DFT results

When AlBP₂ (space group No. 115) is calculated with AM05 (remark: doubtful: the cell and its end members may not have kept one structure), the ΔH_mix relative to BP (F-43m) and AlP (F-43m) is 262.7 meV/atom.
We ran PBE on wurtzite BAs (space group P63mc) and found that its a is 3.387 angstrom and its cell parameter along the c axis is 5.605 angstrom.
We ran PET-OMAD-S (machine-learned potential) on ordered Si₀.₅Ge₀.₅O₂ (space group No. 65) and found that its V/N is 8.6 Å3/atom.
We ran r2SCAN on a neutral O monovacancy (site 3 of 6) in CaMn₂Si₄O₁₂ (space group No. 5) (38-atom supercell) and found that its electronic density of states near the Fermi level (within about 0.4 eV) is 0.047 states/eV per atom, its electron spin polarization in an energy window around E_F is 100 %, its net spin magnetic moment per cell is 16 Bohr magnetons and its maximum local spin moment is 3.764 Bohr magnetons.
When Hg3Zn2Se2Te3 (space group R3m) is calculated with r2SCAN+D3(BJ)-ATM (remark: doubtful: it includes the strain energy of another functional's geometry), the formation energy per atom is -0.33 eV per atom.
We ran LAK on InAl₂N₃ (space group No. 36) and found that its theoretical widest band gap in the vicinity of the Fermi level is 2.322 eV and its theoretical energy of the lowest unoccupied state relative to the highest occupied state is 2.322 eV.
We ran r2SCAN on Zr₄Ni₃PdSn₄ (space group No. 215) and found that its longitudinal wave velocity of the polycrystalline aggregate is 5.407 km s⁻¹, its transverse acoustic velocity v_T in polycrystalline form is 3.082 km s⁻¹ and its θ_D^el is 377.9 K.
When a nanosheet of W₂MoS₃Se₃ (space group No. 8) (layer number N = 1) is calculated with r2SCAN+D3(BJ) (remark: doubtful), the EA is 3.78 eV.
We ran PBEsol on the (0001) face of hexagonal close-packed metallic lead (8.8 Å slab) and found that its WF is 4.17 eV. Measurements on Pb (Fm-3m) find a work function of 3.97 eV (photoelectric).
We ran LDA on SnPbSi₄Ge₆ (space group No. 6) and found that its electronic density of states near the Fermi level (within about 0.4 eV) is 0.072 states/eV per atom.
When In substituting for Bi in Li2MgBi (space group P4/mmm) (1 in 8) is calculated with RPBE (remark: doubtful), the electronic density of states near the Fermi level (within about 0.4 eV) is 0.307 states/eV per atom.
We ran PBEsol on the (11-20) surface of CaMgTe2 (space group P3m1) (7.1 Å film) and found that its EA is 2.85 eV.
We ran PBE+D3(BJ) on NbMoS₂Se₂ (space group No. 6) and found that its V/N is 18.9 Å3/atom.
When the (10-10) face of hexagonal cadmium(II) sulfide (14.3 Å slab) is calculated with CHGNet 0.3.0+D3(BJ) (machine-learned potential), the surface energy γ is 0.41 J/m2.
We ran PET-MAD-S 1.6 (machine-learned potential) on Br substituting for Te in Zr6FeTe2 (space group P31m) (1 in 6) and found that its substitutional energy is 1.48 eV.
We ran PBEsol on the (100) face of barium selenite (space group No. 11) (8.9 Å slab) and found that its surface energy γ is 0.54 J/m2.
We ran PBE on a N-for-C substitution (next to 6 Ti) in NbTi₃C₄ (space group No. 166) (1 of 16 replaced) and found that its electronic density of states near the Fermi level (within about 0.4 eV) is 0.266 states/eV per atom.
We ran PBE0@PBE on the (11-20) face of CdZnSSe (space group No. 156) (8.1 Å slab) and found that its theoretical electronic band gap is 3.67 eV. Experiment gives Cd0.5Zn0.5S0.5Se0.5 (wurtzite, P63mc) a band gap of 2.45 eV (film, 300 K, optical transmission).
We ran PBEsol on the (010) surface of Mg2Bi (space group Amm2) (3.5 Å film) and found that its average nearest-neighbor distance ⟨d_NN⟩ is 2.924 angstrom, its film thickness measured between the outermost atomic centers is 3.963 angstrom and its closest atom–atom distance is 2.873 angstrom.
When a N-for-O substitution in SrHfCO (space group No. 160) (1 of 7 replaced) is calculated with MACE-MPA-0 (machine-learned potential), the substitutional energy is 3.11 eV.
When a P-for-C substitution (site 3 of 4) in ordered Sn₀.₂₅Ge₁.₇₅C (space group No. 156) (8.33% P doping) is calculated with PBEsol, the a is 3.571 angstrom, the avg. dopant–NN distance (4 neighbors) is 2.480 angstrom and the atomic volume change ΔΩ/Ω_0 is 3.577 %.
When ordered NiGe₀.₅Si₀.₅ (space group No. 26) is calculated with PET-OMat-S (machine-learned potential), the modulus of rigidity (Hill average) is 56.11 GPa, the E_VRH is 149.4 GPa, the Poisson's ratio (Hill) is 0.331, the longitudinal wave velocity of the polycrystalline aggregate is 5.625 km s⁻¹, the transverse acoustic velocity v_T in polycrystalline form is 2.826 km s⁻¹ and the θ_D^el is 402.4 K.
We ran PBEsol on the (001) face of ordered Zr₀.₂Ti₀.₈N (space group No. 71) (7.6 Å slab) and found that its WF is 3.04 eV.
We ran PBEsol on a neutral Al monovacancy (site 1 of 2) in C14 zirconium dialuminide (36-atom host supercell, Al-rich regime) (remark: doubtful: the reference from which the result counts may be unsound) and found that its E_form is 2.07 eV.